DFT results

## antimony trioxide in P42/mcm
DFT-LDA results
mean atomic volume: 14.7 Å³/atom
measured: Sb2O3 (Fd-3m): volume = 17.10 Å³/atom (diffraction)

## anatase titanium dioxide in I41/amd
GFN1-xTB (tight binding) results
mean atomic volume: 10.2 Å³/atom
measured: volume = 11.36 Å³/atom (diffraction)